* Cd6S3SeTe2 (space group P3m1): Stillinger-Weber (force field) (remark: without LO-TO splitting) highest-frequency Γ mode without LO–TO splitting 359 cm-1
* pyrophanite (MnTiO3) (space group R-3): DFT (PBE) magnetic moment 0.0 μB/atom
* KBiTi2O6 (space group Fm-3m), on the lattice of KBiZr2O6: r2SCAN meta-GGA avg. NN distance r$_{NN}$ 2.239 angstrom, average distance from the Ti site to its 6 nearest neighbors 2.068 angstrom
* Al$_6$Cu$_4$IrRu (space group P2/m): DFT (PBEsol) V/N 14 Å3/atom
* TiCa$_2$SiO$_6$ (space group P4/mmm): SevenNet-l3i5+D3(BJ) (machine-learned potential) lowest q = 0 optical phonon frequency ν$_{opt}$ (minus sign if imaginary) -55.11 cm-1
* TaW4 (space group C2/m), +2.4% biaxial strain in the (001) plane, other dimensions held: DFT (PBEsol) electronic DOS in a window of about ±0.2 eV centered on the Fermi energy 0.388 states/eV per atom, E$_{strained}$ − E$_{unstrained}$ 36.80 meV per atom, average in-plane stress (tensile positive) 14.58 GPa
* Co$_4$GeSi$_3$ (space group R3), (0001)-plane biaxial strain: -0.75%: GFN1-xTB (tight binding) E$_{strained}$ − E$_{unstrained}$ 1.043 meV per atom, average in-plane stress (tensile positive) -1.978 GPa
* 1T-VS2 (space group P-3m1), on the lattice of VSe2: PBE+D3(BJ) directionally averaged resistivity–mean free path product 27.55 10⁻¹⁶ Ω m², product of resistivity and electron mean free path in the ab plane 19.44 10⁻¹⁶ Ω m²
* In4 S2 Se1 Te1, 2D form, +1% in-plane uniaxial strain perpendicular to the shortest lattice vector: DFT (PBE) (remark: doubtful) ionization potential 5.9 eV
* Sn$_2$NiAg$_5$ (space group Pmm2), uniaxially strained by -1% along [100]: DFT-LDA electronic DOS in a window of about ±0.2 eV centered on the Fermi energy 0.321 states/eV per atom, uniaxial stress σ (positive in tension) -1.242 GPa
* NbAlO$_4$ (space group P$\bar{4}$m2): DFT-LDA unit-cell parameter a 3.357 angstrom, lattice parameter c 5.056 angstrom, D$_{calc}$ 5.360 g/cm³, avg. NN distance r$_{NN}$ 1.892 angstrom
* zinc-blende SnGe, +1.5% shear, axes [110] and [001]: PBE+SOC electronic DOS in a window of about ±0.2 eV centered on the Fermi energy 0.059 states/eV per atom
* CsCl-type HgLa: DFT (PBEsol) bulk elastic modulus 58 GPa
* Ge2InSbTe5 (space group Cm), on the lattice of Ge2BiSbTe5: DFT (PBE) (remark: doubtful) electronic DOS in a window of about ±0.2 eV centered on the Fermi energy 0.157 states/eV per atom
* MnNa$_2$P$_2$O$_8$ (space group P4bm): r2SCAN meta-GGA max. atomic spin moment m$_s$ 2.530 μ_B
* GaScCu$_2$O$_4$ (space group P$\bar{3}$m1): B3PW91 computed band-gap energy 2.5 eV
* Sc$_7$Mg (space group P$\bar{6}$m2): DFT (PBEsol) electronic DOS in a window of about ±0.2 eV centered on the Fermi energy 1.888 states/eV per atom
* ZnSe (space group P63mc), on the lattice of ZnS: SevenNet-0 (machine-learned potential) lowest q = 0 optical phonon frequency ν$_{opt}$ (minus sign if imaginary) 41.50 cm-1
* TiPbO$_2$Se (space group P4/mmm): DFT (PBE) lowest q = 0 optical phonon frequency ν$_{opt}$ (minus sign if imaginary) -386.3 cm-1
* GaAlSbAs (space group Pmm2): MACE-MPA-0 (machine-learned potential) lowest q = 0 optical phonon frequency ν$_{opt}$ (minus sign if imaginary) 70.14 cm-1
* GeTi3C3Sn (space group P3m1): DFT-LDA electronic DOS in a window of about ±0.2 eV centered on the Fermi energy 0.595 states/eV per atom
* Fe$_2$Sr$_3$O$_5$Cl$_2$ (space group I4/mmm): PBE+D3(BJ) electronic DOS in a window of about ±0.4 eV centered on the Fermi energy 0.338 states/eV per atom, spin polarisation in the vicinity of the Fermi level -25.80 %, max. atomic spin moment m$_s$ 3.255 μ_B [measured: ordered moment 4.4 μB (for Fe, neutron powder diffraction at low temperature)]
* La$_2$O$_3$ (space group P$\bar{3}$m1), (10$\bar{1}$0)-plane biaxial strain: +1.2%: DFT (PBE) computed band-gap energy 3.9 eV [measured: unstrained La2O3 (P-3m1): band gap 6.0 eV (indirect, approximate)]
* CsH2SbO4 (space group P21), -2.25% biaxial strain in the (001) plane: MACE-MPA-0 (machine-learned potential) E$_{strained}$ − E$_{unstrained}$ 2.691 meV per atom, average in-plane stress (tensile positive) -1.067 GPa
* Sn$_2$NiCu$_4$Ag (space group Pm), (010) biaxial strain, ε$_∥$ = +1.6%, ε$_⊥$ = 0: r2SCAN meta-GGA avg. NN distance r$_{NN}$ 2.643 angstrom, minimum first-shell distance around Sn 2.662 angstrom, largest Sn–ligand distance in the first coordination shell 3.052 angstrom
* Ga$_4$TeSe$_2$S (space group P3m1), (0001)-plane biaxial strain: -3%: PBE+D3(BJ) out-of-plane strain normal to (0001) 1.963 %
* cubic ZrBaO$_3$, uniaxially strained by +2.4% along [111]: DFT-LDA computed smallest valence-to-conduction band gap at the same k-point 3.165 eV [measured: unstrained ZrBaO3 (cubic perovskite, Pm-3m): smallest direct gap 4.89 eV (UV-visible transmittance)]
* PbSi$_5$Ge$_6$ (space group P3m1): DFT-LDA electronic DOS in a window of about ±0.4 eV centered on the Fermi energy 0.132 states/eV per atom
* MgFeClBr3, sheet, +4% uniaxial strain in its plane, at right angles to a shortest lattice vector, other dimensions held: DFT (PBEsol) electronic DOS in a window of about ±0.2 eV centered on the Fermi energy 0.659 states/eV per atom, spin polarisation in the vicinity of the Fermi level -100 %, max. atomic spin moment m$_s$ 3.464 μ_B, E$_{strained}$ − E$_{unstrained}$ 6.620 meV per atom, uniaxial stress as force per unit width (positive for tension) 1.359 N/m
* cubic HfO$_2$: DFT (PBEsol) (remark: doubtful; without LO-TO splitting) highest-frequency Γ mode without LO–TO splitting 587 cm-1 [measured: HfO2 (P21/c): highest zone-centre phonon 773 cm⁻¹ (Raman scattering)]
* Mg2AsBr (space group R3m, rhombohedral): vdW-DF (remark: doubtful: the gap is so narrow that the bands may be inverted) m$_h$* (harmonic average over directions) 0.274 m_0
* Si$_5$Ge$_3$ (space group P$\bar{4}$3m): GFN1-xTB (tight binding) V/N 23 Å3/atom